NbTiCN (R3m) by TM -> atomic volume 10.4 Å³ per atom
SrGaSi (P-6m2) by SevenNet-0 (machine-learned potential) -> atomic volume 24.2 Å³ per atom
CoIrAg (I4mm) by BEEF-vdW -> atomic volume 14.8 Å³ per atom
trigonal BaCaZn2In2 (P-3m1, trigonal) by AM05 -> atomic volume 26.6 Å³ per atom
rhombohedral LiYSe2 (R3m, rhombohedral) by PBEsol -> atomic volume 23.3 Å³ per atom
tetragonal ZrMo2N3 (P4/mmm, tetragonal) by PBEsol -> atomic volume 10.5 Å³ per atom
Ti2WMoC4 (P2/m) by PET-MAD-S 1.6 (machine-learned potential) -> atomic volume 10.2 Å³ per atom
orthorhombic Zr3VC4 (Cmmm, orthorhombic) by BLYP -> atomic volume 12.5 Å³ per atom
trigonal niobium subcarbide (P-3m1, trigonal) by PBEsol -> atomic volume 13.8 Å³ per atom
Cd2PtAg (P4/mmm) by r2SCAN -> atomic volume 17.9 Å³ per atom
orthorhombic ScPtCu (Cmcm, orthorhombic) by N12 -> atomic volume 16.1 Å³ per atom
YPd2Al3 (P6/mmm), -1.5% biaxial strain in the (10-10) plane by r2SCAN -> atomic volume 17.1 Å³ per atom
rhombohedral RaBaSe2 (R-3m, rhombohedral) by SOGGA -> atomic volume 36.4 Å³ per atom
orthorhombic CoCuPt8 (Cmmm, orthorhombic) by r2SCAN -> atomic volume 14.6 Å³ per atom
monoclinic FrAu3S2 (C2/m, monoclinic) by PBEsol -> atomic volume 29.4 Å³ per atom
In4Se5S (Pm) by r2SCAN -> atomic volume 27.1 Å³ per atom
trigonal Sn2SiC (P3m1, trigonal), uniaxial strain ε = +2% along [0001] by LDA -> atomic volume 20.5 Å³ per atom
W3MoS2Se6 (P3m1), +1.5% biaxial strain in the (0001) plane by GFN1-xTB (tight binding) (remark: doubtful: it relaxed to a cell whose proportions differ from the given one's by over 8%) -> atomic volume 19.0 Å³ per atom
Ge3C (R-3m), +1.6% biaxial strain in the (0001) plane by HSE06 -> atomic volume 17.7 Å³ per atom
hexagonal Mg3Ca (P6_3/mmc, hexagonal) by r2SCAN+SOC -> atomic volume 26.9 Å³ per atom
KCuTe (P63/mmc) by PET-OMAD-S (machine-learned potential) -> atomic volume 28.0 Å³ per atom [measured: volume = 28.57 Å³/atom (diffraction)]
tetragonal In2Al2P3As (P-4m2, tetragonal) by GFN1-xTB (tight binding) -> atomic volume 24.0 Å³ per atom
monoclinic RuPt5 (C2/m, monoclinic) by PET-MAD-S 1.6 (machine-learned potential) -> atomic volume 15.0 Å³ per atom
rhombohedral hafnium diselenide (R-3m, rhombohedral), P = 4 GPa by rev-vdW-DF2 -> atomic volume 23.2 Å³ per atom